Simulation summary

compound	symmetry	case	functional	remark	bulk resistivity at room temperature [μΩ cm]	observed
CsCl-type RuZr	-	-	r2SCAN	-	6	-
rock salt LaS	-	+1% (001) biaxial strain	PBEsol	-	15	unstrained LaS (cubic, Fm-3m): resistivity 25 μΩ cm
TaWMo2	F-43m, No. 216	-	r2SCAN	-	5	-
TiCoAg2	P4mm, No. 99	-	PBEsol	-	39	-
γ-TiAl	P4/mmm, No. 123	+3% (001) biaxial strain	PBEsol	-	20	unstrained TiAl (phase not stated): resistivity 48.5 μΩ cm (fused sample)
Ti2AlN	P63/mmc	-3% biaxial strain in the (0001) plane	PBEsol	-	16	unstrained Ti2AlN (P63/mmc): resistivity 39 μΩ cm (295 K)
NaTiS2	R-3m	-	PBEsol	doubtful	160	-
α-Ta	-	-0.5% (001) biaxial strain	r2SCAN	-	14	unstrained Ta (Im-3m): resistivity 13.1 μΩ cm (polycrystal, 293 K, handbook value)
Nb3CN	R3m, No. 160	-	PBEsol	-	39	-
D022 TiAl3	-	(001) biaxial strain, ε_∥ = +1.5%, ε_⊥ = 0	PBEsol	-	12	TiAl3 (I4/mmm): resistivity 20 μΩ cm (film, approximate value)
CaF2-type NiSi2	-	-0.75% strain applied along the [001] axis	PBEsol	-	11	unstrained NiSi2 (Fm-3m): resistivity 50 μΩ cm (295 K)
CrB-type ZrNi	-	-	PBEsol	-	32	ZrNi (amorphous): resistivity 184 μΩ cm (metallic glass)
AlB2-type TiB2	P6/mmm	-	r2SCAN	-	7	resistivity 9 μΩ cm (298 K, probably sintered sample)
β-Sn	I4_1/amd, No. 141	-	r2SCAN	-	11	resistivity 11.4 μΩ cm (293 K)
NbWMo2	Fm-3m, No. 225	-	r2SCAN	-	5	-
hexagonal ReB2	P6_3/mmc, No. 194	-0.5% strain applied along the [0001] axis	r2SCAN	-	6	-